{"formula": "Zr3TiP2Te4", "sg": "Pm", "xc": "HSE06+D3(BJ)", "remark": "without LO-TO splitting", "highest-frequency Γ mode without LO–TO splitting [cm-1]": 401}
{"formula": "SrMgZnGa2", "sg": "I-4m2", "xc": "optB88-vdW", "heat of formation [eV atom⁻¹]": -0.45}
{"formula": "TaNO", "sg": "I41md", "xc": "r2SCAN meta-GGA", "volumetric mass density [g/cc]": 8.880, "average nearest-neighbor distance ⟨d_NN⟩ [angstrom]": 1.952, "unit cell dimension a [angstrom]": 3.914, "unit-cell parameter c [angstrom]": 10.30, "smallest separation between any tantalum atom and another atom [angstrom]": 1.944}
{"formula": "Mg3N2", "sg": "#167", "case": "-0.5% uniaxial strain along [0001]", "xc": "PET-MAD-S 1.6+D3(BJ) (machine-learned potential)", "V/N [Å³ per atom]": 11.7}
{"formula": "Sn2GeSi6C", "sg": "Cm", "xc": "DFT (PBEsol)", "V/N [Å³ per atom]": 20.6}
{"formula": "TaPdAl", "sg": "#107", "xc": "DFT (PBEsol)", "near-Fermi-level density of states (DOS, window half-width ≈ 0.2 eV) [states/eV per atom]": 0.337, "average band velocity magnitude at E_F [10⁵ m/s]": 4.812, "Voigt–Reuss–Hill shear modulus [GPa]": 89.16, "Young's modulus (Voigt–Reuss–Hill average) [GPa]": 231.4, "elastic stiffness coefficient c11 [GPa]": 316.8, "elastic stiffness coefficient c12 [GPa]": 112.5}
{"formula": "Y2Mn4Sn3Si", "sg": "#38", "xc": "DFT (PBEsol)", "remark": "not the ground state", "near-Fermi-level density of states (DOS, window half-width ≈ 0.4 eV) [states/eV per atom]": 0.690, "spin polarization near E_F [%]": -12.06, "Voigt–Reuss–Hill shear modulus [GPa]": 37.38, "Young's modulus (Voigt–Reuss–Hill average) [GPa]": 100.3, "highest Γ-point phonon frequency of the simulation cell [cm-1]": 406.4, "largest on-site spin moment [Bohr magnetons]": 2.160}
{"formula": "Sc2AuGa3", "sg": "#156", "xc": "PET-OMat-S (machine-learned potential)", "minimum optical phonon frequency ω_min at the Γ point (imaginary modes negative) [cm-1]": 90.61}
{"formula": "Al3N2P", "sg": "#157", "xc": "r2SCAN meta-GGA", "volumetric mass density [g/cc]": 2.922, "average nearest-neighbor distance ⟨d_NN⟩ [angstrom]": 1.969, "unit cell dimension a [angstrom]": 5.822, "unit-cell parameter c [angstrom]": 5.418, "average distance from the Al site to the atoms in its nearest-neighbour shell [angstrom]": 2.001}
{"formula": "NdIrSi3", "sg": "#107", "xc": "PBEsol+SOC", "near-Fermi-level density of states (DOS, window half-width ≈ 0.2 eV) [states/eV per atom]": 1.059, "largest on-site spin moment [Bohr magnetons]": 2.946, "largest magnitude of the atomic orbital moment μ_L [Bohr magnetons]": 2.020}
{"formula": "CaCO3", "sg": "#40", "xc": "HSE06+BSE", "binding energy of the lowest zero-momentum exciton [eV]": 2.986, "lowest optically allowed excitonic transition energy [eV]": 5.715, "refractive index n at 589 nm with electron-hole interaction": 1.729, "experimental value": "CaCO3 (calcite): refractive index 1.658 (at 589 nm, one index of a birefringent crystal)"}
{"formula": "Li2O", "sg": "#136", "case": "-0.75% uniaxial strain along [100]", "xc": "vdW-DF-C09", "ΔE vs. the undeformed cell [meV atom⁻¹]": 0.054, "uniaxial stress σ (positive in tension) [GPa]": 0.093}
{"formula": "Rh2CuAl", "sg": "#99", "xc": "r2SCAN meta-GGA", "near-Fermi-level density of states (DOS, window half-width ≈ 0.2 eV) [states/eV per atom]": 0.818, "average band velocity magnitude at E_F [10⁵ m/s]": 3.182, "directionally averaged bare plasma frequency [eV]": 4.716, "ħω_p,ab [eV]": 5.382, "Drude plasma frequency for light polarized along c [eV]": 2.964, "direction-averaged resistivity scaling figure of merit (ρ_0λ) [10⁻¹⁶ Ω m²]": 8.747}
{"formula": "Ta2AlC", "sg": "#160", "xc": "DFT (PBEsol)", "near-Fermi-level density of states (DOS, window half-width ≈ 0.2 eV) [states/eV per atom]": 0.335, "average band velocity magnitude at E_F [10⁵ m/s]": 5.636, "Voigt–Reuss–Hill shear modulus [GPa]": 130.5, "Young's modulus (Voigt–Reuss–Hill average) [GPa]": 323.4, "elastic stiffness coefficient c11 [GPa]": 372.0, "elastic stiffness coefficient c12 [GPa]": 121.5, "experimental value": "Ta2AlC (211 MAX phase, P63/mmc): shear modulus 121 GPa, Young's modulus 292 GPa"}
{"formula": "Ca2CdTe3", "sg": "#164", "xc": "DFT-LDA", "electron band mass [mₑ]": 0.34}
{"formula": "Na2CaSiSe4", "sg": "#121", "xc": "r2SCAN meta-GGA", "static ε_r": 13.9}
{"formula": "La2ScAg3", "sg": "#123", "xc": "WC", "calculated energy band gap [eV]": 0.00}
{"formula": "hexagonal CdSe", "case": "-1% biaxial strain in the (10-10) plane", "xc": "TPSS", "V/N [Å³ per atom]": 29.5, "experimental value": "unstrained CdSe (P63mc): volume 28.05 Å³/atom (diffraction)"}
{"formula": "Mn2Mo", "sg": "#139", "xc": "r2SCAN meta-GGA", "remark": "doubtful", "near-Fermi-level density of states (DOS, window half-width ≈ 0.2 eV) [states/eV per atom]": 0.910, "average band velocity magnitude at E_F [10⁵ m/s]": 2.748, "spin polarization near E_F [%]": -40.32, "largest on-site spin moment [Bohr magnetons]": 3.300}
{"formula": "HfPdCuIn", "sg": "#44", "xc": "r²SCAN+SOC", "near-Fermi-level density of states (DOS, window half-width ≈ 0.4 eV) [states/eV per atom]": 0.377}
{"formula": "AlIn3P3Sb", "sg": "#6", "case": "-2.4% uniaxial strain along [100]", "xc": "r2SCAN meta-GGA", "ΔE vs. the undeformed cell [meV atom⁻¹]": 2.778, "uniaxial stress σ (positive in tension) [GPa]": -1.365}
{"formula": "B1 BaO", "xc": "DFT-LDA", "bulk modulus B_0 [GPa]": 86, "experimental value": "bulk modulus 69 GPa (NaCl type, mean cation polyhedral modulus, equals crystal's by symmetry)"}
{"formula": "Ni2CuIn3", "sg": "#164", "xc": "PBEsol+DMFT", "largest paramagnetic-state d-shell local moment at long times [Bohr magnetons]": 0.041, "maximum instantaneous local moment of a d shell [Bohr magnetons]": 0.918, "QP mass enhancement": 1.165}
{"formula": "CdHg3Se3Te", "sg": "#160", "xc": "PET-MAD-S 1.6 (machine-learned potential)", "V/N [Å³ per atom]": 31.0}